Computed values

r²SCANh run on PbSnSSe (space group R3m), at 1.5 GPa finished: computed minimum direct band gap = 0.317 eV
DFT-PBEsol run on LiLu2NbO6 (space group R3) finished: static dielectric constant κ = 17.1
OFR2 run on Nb7W (space group I4/mmm, tetragonal) finished: atomic volume = 17.4 A^3/atom
DD-r²SCANH run on Pb4HgSe3Te2 (space group R3m, rhombohedral) (remark: doubtful: the cells may differ in a second way, such as a distortion that only some of them made, so their differences needn't come from the stated change) finished: computed bandgap energy = 0.93 eV
DFT-PBEsol run on Li4AgCl5 (space group R3m, rhombohedral), in the unit cell of Li4AgBr5 finished: computed bandgap energy = 2.49 eV
DFT-r2SCAN run on CaSWO6 (space group P3, trigonal) (remark: without LO-TO splitting) finished: highest Γ-point phonon frequency = 1003 cm⁻¹
DFT-PBEsol run on PbCd3Se3Te (space group Pmm2, orthorhombic), +3% biaxial strain parallel to (010), zero out-of-plane strain (remark: without LO-TO splitting) finished: highest Γ-point phonon frequency = 161 cm⁻¹
DFT-PBEsol run on Sr2Li2SSeF2 (space group P4mm, tetragonal) finished: formation enthalpy = -2.52 eV/atom
r²SCAN+rVV10 run on Sn2NiF6 (space group P-3, trigonal) finished: lowest optical-branch frequency at the BZ center (negative for an imaginary mode) = 71.29 cm⁻¹
DFT-PBEsol run on yttrium orthoaluminate (space group P2_1/m, monoclinic) finished: atomic volume = 13.3 A^3/atom [experimental value: YAlO3 (P63/mmc): volume 12.34 Å³/atom (diffraction)]
DFT-r2SCAN run on CuCd (space group Pnma, orthorhombic) finished: lowest optical-branch frequency at the BZ center (negative for an imaginary mode) = 46.59 cm⁻¹
r²SCAN+rVV10 run on chromium ditelluride (space group Cmcm, orthorhombic) finished: atomic volume = 25.6 A^3/atom
HSE03 run on Sc3FeRh2 (space group P4/mmm, tetragonal) (remark: doubtful) finished: GH = 26.36 GPa, Hill Young's modulus EH = 73.37 GPa, elastic stiffness c11 = 141.9 GPa, elastic stiffness c12 = 127.6 GPa, elastic stiffness c13 = 75.00 GPa, elastic stiffness c33 = 176.0 GPa
DFT-PBEsol run on Mg3CdHg2Te6 (space group C2/m, monoclinic) finished: lowest optical-branch frequency at the BZ center (negative for an imaginary mode) = 25.81 cm⁻¹
DFT-r2SCAN run on RuGa2 (space group Fddd, orthorhombic), -2% biaxial strain parallel to (100) finished: lowest optical-branch frequency at the BZ center (negative for an imaginary mode) = 68.21 cm⁻¹, direction-averaged lattice contribution to the thermal conductivity at 300 K = 9.563 W/mK, average κL at 300 K (isotopically pure) = 9.840 W/mK [experimental value: unstrained RuGa2 (Fddd): thermal conductivity 7 W/(m K) (polycrystal, 95% dense, 295 K, laser flash)]
SevenNet-l3i5 (machine-learned potential) run on MgCdSn2Sb4 (space group I-4, tetragonal) finished: elastic stiffness c44 = 10.29 GPa, νH = 0.391, polycrystalline longitudinal sound velocity = 3.171 km s⁻¹, transverse acoustic velocity vT in polycrystalline form = 1.341 km s⁻¹, elastic Debye temperature θD = 136.6 K
optB88-vdW run on Ca2AuBi (space group Immm, orthorhombic) finished: atomic volume = 27.0 A^3/atom
rVV10 run on MoSeTe (space group P6_3mc, hexagonal) (remark: without LO-TO splitting) finished: highest Γ-point phonon frequency = 267 cm⁻¹
HISS run on CaZnSe2 (space group R-3m, rhombohedral) finished: computed minimum direct band gap = 3.200 eV, directionally averaged hole effective mass (harmonic mean) = 0.410 m0, elastic stiffness c11 = 95.25 GPa, elastic stiffness c12 = 60.82 GPa, elastic stiffness c13 = 39.70 GPa, elastic stiffness c33 = 117.3 GPa
DFT-r2SCAN run on IrCu3Al2 (space group Cmmm) finished: formation enthalpy = -0.31 eV/atom
DFT-PBEsol run on CsLaZnTe3 (space group Cmcm, orthorhombic) finished: maximum zone-centre vibrational frequency of the computational cell = 181.5 cm⁻¹
PET-MAD-S 1.6 (machine-learned potential) run on Y3Zr3Sb2As4 (space group P-1, triclinic) finished: B0 = 87 GPa
DFT-HSE06 run on ZnC4H4SeS3 (space group P1, triclinic) finished: computed minimum direct band gap = 2.988 eV
rev-vdW-DF2 run on h-boron nitride, at a pressure of 4 GPa finished: computed minimum direct band gap = 4.356 eV [experimental value: BN (hexagonal (layered), P63/mmc): smallest direct gap 6.42 eV (film, 300 K, photocurrent excitation spectroscopy)]